DFT results

Q: What does r²SCAN give for Ag3PS3 (space group R3c) (on the lattice of Ag3AsS3)?
A: The hole effective mass (harmonic mean over directions) is 0.600 m_0.

Q: What does GGA-PBE give for a freestanding sheet of germanium(II) sulfide?
A: The lowest zone-centre optic mode frequency (negative when imaginary) is 86.49 1/cm.

Q: What does DFT-LDA give for copper aluminum dioxide (space group I4mm, tetragonal) (at a pressure of 8 GPa)?
A: The density of states N(E) averaged over approximately E<sub>F</sub> ± 0.2 eV is 0.274 states/eV per atom and the Fermi-surface average of v<sub>F</sub> is 3.180 10⁵ m/s.

Task: estimate the GGA-PBE result for Ca2LuTaO6 (space group P4/mmm) (remark: doubtful).
Answer: formation energy from the elements -2.99 eV/atom

Q: What does DFT-LDA give for a sheet of MnFeBr4 (+1% uniaxial strain in its plane, at right angles to a shortest lattice vector)?
A: The net magnetization is 1.50 μB/atom.

Q: What does SevenNet-l3i5 (machine-learned potential) give for ordered Hf<sub>0.2</sub>Ti<sub>0.8</sub>N (space group Immm, orthorhombic) (at a pressure of 16 GPa)?
A: The atomic volume is 9.6 Å³ per atom.

Task: estimate the GGA-PBE result for sodium indium double tungstate (space group I-4, tetragonal).
Answer: formation energy from the elements -1.97 eV/atom

Task: estimate the MACE-MPA-0 (machine-learned potential) result for Ca<sub>8</sub>Sb<sub>4</sub>OH<sub>2</sub> (space group I4/mmm, tetragonal).
Answer: formation energy from the elements -1.26 eV/atom

Task: estimate the GGA-PBE result for beta-Ag2Te (space group P21/c) (remark: doubtful).
Answer: density of states N(E) averaged over approximately E<sub>F</sub> ± 0.4 eV 0.079 states/eV per atom

Q: What does RPBE give for the calcium zirconium tin carbide Ca<sub>3</sub>Zr<sub>3</sub>Sn<sub>2</sub>C<sub>2</sub> (space group P-4m2, tetragonal)?
A: The atomic volume is 21.9 Å³ per atom.

Task: estimate the GGA-PBE result for the strontium chromium nitride Sr<sub>3</sub>CrN<sub>3</sub> (space group P6<sub>3</sub>/m, hexagonal) (at a pressure of 5 GPa).
Answer: unit-cell edge length a 7.574 Å, c lattice constant 5.163 Å, theoretical density 4.621 g/cm^3 and mean NN distance 2.109 Å
Experimentally, Sr3CrN3 (P63/m) at ambient pressure has a = 7.724, c = 5.249 Å (single crystal, single-crystal X-ray diffraction).

Task: estimate the PW91 result for MgY2NiAg (space group Cmmm).
Answer: calculated band gap 0.00 eV

Task: estimate the GGA-PBEsol result for GaAl<sub>5</sub>Sb<sub>3</sub>As<sub>3</sub> (space group Pm, monoclinic) (under uniaxial strain of +0.5% in the [001] direction).
Answer: unit-cell edge length a 7.241 Å, cell parameter along the b axis 4.185 Å, c lattice constant 10.30 Å, theoretical density 4.228 g/cm^3, mean NN distance 2.532 Å and shortest Ga–X distance (X in the first shell) 2.508 Å

Task: estimate the GGA-PBEsol result for the tungsten titanium silicide WTiSi<sub>2</sub> (space group P-6m2, hexagonal).
Answer: density of states N(E) averaged over approximately E<sub>F</sub> ± 0.2 eV 0.434 states/eV per atom and Fermi-surface average of v<sub>F</sub> 4.641 10⁵ m/s

Q: What does HSE give for Ag2ScAlO4 (space group P-3m1)?
A: The calculated band gap is 2.92 eV.

Q: What does PW91 give for InIr intermetallic (space group Pm-3m, cubic)?
A: The density of states N(E) averaged over approximately E<sub>F</sub> ± 0.2 eV is 0.620 states/eV per atom and the Fermi-surface average of v<sub>F</sub> is 3.207 10⁵ m/s.